Computed values

When Br2 Li5 N1 (Immm) is measured, a = 6.024, b = 11.796, c = 3.907 Å (powder X-ray diffraction, on the paper's own axes). Calculations on Br2 Li5 N1 (Immm, No. 71) with r²SCAN yield a lattice constant a of 3.891 Å, a unit-cell edge length b of 6.019 Å, a c of 11.73 Å, a theoretical density of 2.521 g/cm^3, a mean nearest-neighbour distance of 2.105 Å and a shortest N–neighbor distance in the first coordination shell of 1.912 Å.